Simulation summary

Ca2SnN2 (space group P42/mbc)
functional: r²SCAN
density: 4.41 g/cm³
energy above competing phases: -20 meV/atom
cohesive energy: 4.22 eV/atom
states at Fermi level: 0.05 per eV per atom

AgPd$_2$Se$_3$ (space group P$\bar{3}$m1)
functional: the study of doping limits (r2SCAN, against HSE06's band edges)
p-type doping limit above the valence-band top: 0.21 eV

Tl3NbSe4 (space group I-43m)
functional: r²SCAN
bulk modulus: 23 GPa

Ba8HfSn7O24 (space group I4/mmm)
functional: r²SCAN
magnetic moment: 0.00 μB per atom

BaIBr (space group Pnma)
functional: r2SCAN+rVV10
magnetic moment: 0.00 μB per atom

Pb5Te7 (space group C2/m), (110) surface
functional: r2SCAN+rVV10
remark: perhaps lowered by a distortion
surface energy: 0.19 J/m²

FeS$_6$Ta$_2$ (space group C2/m)
functional: r2SCAN+rVV10
remark: the magnetic order is undecided
largest atomic moment: 3.54 μB
magnetisation: 0.00 T
size of the spin polarisation at Fermi level: 0.00 %
lead of parallel spins over the best other order: -1 meV per magnetic atom

AuO$_6$Tb$_3$ (space group P$\bar{1}$)
functional: r²SCAN
volume: 13.7 Å³ per atom

BiO2 (space group C2/c)
functional: G0W0@r2SCAN
theoretical band gap by G0W0: 2.15 eV
measured: band gap = 2.0 eV (powder)

MoSSe (space group Pnma)
functional: HSE06
theoretical least direct gap: 1.91 eV
theoretical band gap with spin-orbit coupling: 1.47 eV
measured: MoSSe (P3m1): optical gap = 1.68 eV (film, 1 layer, photoluminescence)

La$_{36}$MoO$_{72}$W$_5$ (space group P$\bar{1}$)
functional: r²SCAN
density: 6.51 g/cm³
energy above competing phases: 1 meV/atom
cohesive energy: 6.93 eV/atom

AlB$_2$BiO$_6$ (space group C2)
functional: r²SCAN
depth of the self-trapped electron's level: 2.25 eV
electron self-trapping energy: 0.83 eV